Calculated properties

* WRuO4 [No. 65], P_{O} defect (next to 2 Ru and 1 W), doped with 25% phosphorus: DFT-PBEsol D(E) averaged from about 0.4 eV below to about 0.4 eV above EF 0.453 states/eV per atom
* Fe2Ni3 [No. 166], Mn_{Ni} defect (next to 12 Ni), doped with 4.76% manganese: DFT-PBE D(E) averaged from about 0.4 eV below to about 0.4 eV above EF 1.179 states/eV per atom, near-EF spin polarization -44.99 %, total magnetic moment per cell 51.37 μB, maximum site-projected spin moment 3.223 μB
* alpha-Ta5Si3 [I4/mcm], Ge substituting for Si (9-fold site), 8.33% Ge: DFT-PBEsol D(E) averaged from about 0.4 eV below to about 0.4 eV above EF 0.370 states/eV per atom
* CsCl-type LuAu, Zr_{Lu} defect, doped with 12.5% zirconium: PW91 D(E) averaged from about 0.4 eV below to about 0.4 eV above EF 0.703 states/eV per atom
* Co2NiSi6 [No. 164], Ge_{Si} defect (next to 3 Co, 1 Ni and 6 Si), doped with 16.7% germanium: DFT-r2SCAN D(E) averaged from about 0.4 eV below to about 0.4 eV above EF 0.216 states/eV per atom
* Ni [No. 225]: DFT-PBEsol D(E) averaged from about 0.4 eV below to about 0.4 eV above EF 1.487 states/eV per atom, near-EF spin polarization -69.95 %, maximum site-projected spin moment 0.683 μB [experiment: ordered moment = 0.6 μB (for Ni, reduced to saturation at 0 K)]
* HfWO4 [Cmmm], V substituting for W, 1 in 4: DFT-r2SCAN D(E) averaged from about 0.4 eV below to about 0.4 eV above EF 0.651 states/eV per atom
* TiMoSe4 [No. 187]: optB88-vdW D(E) averaged from about 0.4 eV below to about 0.4 eV above EF 0.316 states/eV per atom
* TaHf5CN5 [No. 156], W_{Ta} defect, 1 of 4 replaced: DFT-r2SCAN (remark: doubtful: the cells may differ in a second way, such as a distortion that only some of them made, so their differences needn't come from the stated change) D(E) averaged from about 0.4 eV below to about 0.4 eV above EF 0.229 states/eV per atom
* Hf2ZrTi2N5 [C2/m], Mo substituting for Ti, 1 in 6: DFT-PBEsol D(E) averaged from about 0.4 eV below to about 0.4 eV above EF 0.366 states/eV per atom
* L12 TiPd3: vdW-DF-cx D(E) averaged from about 0.4 eV below to about 0.4 eV above EF 0.376 states/eV per atom
* ZrTiCu2 [No. 8], Ag_{Ti} defect (6-fold site), doped with 25% silver: DFT (LDA) D(E) averaged from about 0.4 eV below to about 0.4 eV above EF 0.962 states/eV per atom
* TiWCS [No. 187]: DFT-PBE D(E) averaged from about 0.4 eV below to about 0.4 eV above EF 0.437 states/eV per atom
* hexagonal Laves phase YOs2: DFT (LDA) D(E) averaged from about 0.4 eV below to about 0.4 eV above EF 0.933 states/eV per atom
* Y2CoGa8 [No. 65], Cd_{Ga} defect (site 3 of 3), 1 of 24 replaced: DFT (LDA) D(E) averaged from about 0.4 eV below to about 0.4 eV above EF 0.314 states/eV per atom
* infinite-layer CaCuO2, Na_{Ca} defect, 1 of 8 replaced: DFT-PBE D(E) averaged from about 0.4 eV below to about 0.4 eV above EF 0.239 states/eV per atom
* CaCu5 [P6/mmm], Ta substituting for Ca, 25% Ta: DFT (LDA) D(E) averaged from about 0.4 eV below to about 0.4 eV above EF 0.514 states/eV per atom
* HgTl2C2 [P-3m1]: rev-vdW-DF2 D(E) averaged from about 0.4 eV below to about 0.4 eV above EF 0.520 states/eV per atom
* Ta3Pb [No. 223], Hf_{Ta} defect, 1 of 24 replaced: DFT-PBEsol (remark: doubtful) D(E) averaged from about 0.4 eV below to about 0.4 eV above EF 0.918 states/eV per atom
* TiNbVN3 [No. 5]: rSCAN D(E) averaged from about 0.4 eV below to about 0.4 eV above EF 0.543 states/eV per atom
* SnGe6Si3 [No. 160], Sn_{Ge}× defect (site 6 of 6), 30-atom simulation cell: DFT-PBE (remark: doubtful: it relaxed to a cell whose proportions differ from the given one's by over 8%) D(E) averaged from about 0.4 eV below to about 0.4 eV above EF 0.071 states/eV per atom
* Ti2VN3 [No. 139], Co_{V} defect, 1 of 5 replaced: DFT-r2SCAN D(E) averaged from about 0.4 eV below to about 0.4 eV above EF 0.547 states/eV per atom
* ScZr3N [No. 63]: revTPSS (remark: doubtful: the average over energy may be far from the value at the Fermi level itself, and can even change the other way) D(E) averaged from about 0.4 eV below to about 0.4 eV above EF 0.692 states/eV per atom
* EuNi2As2 [No. 139]: DFT-PBE (remark: doubtful) D(E) averaged from about 0.4 eV below to about 0.4 eV above EF 1.074 states/eV per atom, near-EF spin polarization 52.70 %
* Ga3NPAs [No. 8], S_{As} defect, doped with 16.7% sulfur: DFT-PBE D(E) averaged from about 0.4 eV below to about 0.4 eV above EF 0.081 states/eV per atom
* Sn5C3 [P-43m], Bi substituting for Sn (4-fold site), 1 in 20: DFT-PBE D(E) averaged from about 0.4 eV below to about 0.4 eV above EF 0.256 states/eV per atom
* TaNbCo6 [No. 187]: DFT-PBEsol D(E) averaged from about 0.4 eV below to about 0.4 eV above EF 1.076 states/eV per atom
* SiGe5C2 [No. 111]: GFN1-xTB (tight binding) D(E) averaged from about 0.4 eV below to about 0.4 eV above EF 0.097 states/eV per atom
* cubic Laves phase SrAl2, V_{Sr}× defect, 48-atom simulation cell: vdW-DF-cx (remark: doubtful: the average over energy may be far from the value at the Fermi level itself, and can even change the other way) D(E) averaged from about 0.4 eV below to about 0.4 eV above EF 0.553 states/eV per atom
* AlCu [No. 2], Ge_{Al} defect (next to 5 Al and 6 Cu), 1 of 15 replaced: DFT-PBE D(E) averaged from about 0.4 eV below to about 0.4 eV above EF 0.224 states/eV per atom
* Hf3Nb3C5 [Cm]: DFT-PBE D(E) averaged from about 0.4 eV below to about 0.4 eV above EF 0.295 states/eV per atom
* TaW3Se8 [No. 25]: DFT-r2SCAN D(E) averaged from about 0.4 eV below to about 0.4 eV above EF 0.242 states/eV per atom